Computed values

Within GW (G₀W₀@PBE), LiC (Immm) is found to have a calculated min. direct gap of 5.597 eV.
Within HSE06@PBE, Zn2HfSnO6 (R3) (+1% uniaxial strain along [11-20], other dimensions held) is found to have a calculated min. direct gap of 4.476 eV.
A two-dimensional crystal of BiSbSTe2 was studied in PBE, where its calculated min. direct gap equals 0.964 eV.
Within GW (G₀W₀@PBE), MgGeN2 (magnesium germanium nitride) (P3m1) (-2.25% biaxial strain parallel to (0001)) is found to have a calculated min. direct gap of 1.496 eV. When MgGeN2 (Pna21) is measured, the band gap is 4.28 eV (film, optical transmittance).
Within HSE06@PBE, GeSi5N8 (I-4) is found to have a calculated min. direct gap of 5.382 eV.
YTaO4 (Cmmm) was studied in LDA, where its calculated min. direct gap equals 2.648 eV. Measurements on YTaO4 (C2/c) find an optical gap of 5.0 eV (single crystal, absorption edge from Tauc plots of polarized transmittance).
Within GW (G₀W₀@LDA), Mg2CaSb2 (P-3m1) is found to have a calculated min. direct gap of 1.944 eV.
Sn3Zr3N8 (P-6) (pressurized to 10 GPa) was studied in HSE06@PBE, where its calculated min. direct gap equals 2.107 eV.
Within r²SCAN, SnCdCu2Te4 (I-42m) is found to have a calculated min. direct gap of 0.164 eV.
Within PBE, V2NbTaO10 (Pm) (strained +1.12% in shear between [010] and [100]) is found to have a calculated min. direct gap of 1.863 eV.
Within PBE+D3, Cd2SSe (R3m) (+0.5% biaxial strain parallel to (0001)) is found to have a calculated min. direct gap of 0.658 eV.
ZrO2 (P42/nmc) (+1.5% biaxial strain in the (001) plane) was studied in mBJ, where its calculated min. direct gap equals 4.865 eV. When ZrO2 (tetragonal, P42/nmc) is measured, the smallest direct gap is 5.87 eV (film, nanostructure, 5 nm layers in Al2O3 nanolaminate, Al2O3 absorption subtracted, optical transmission and reflection).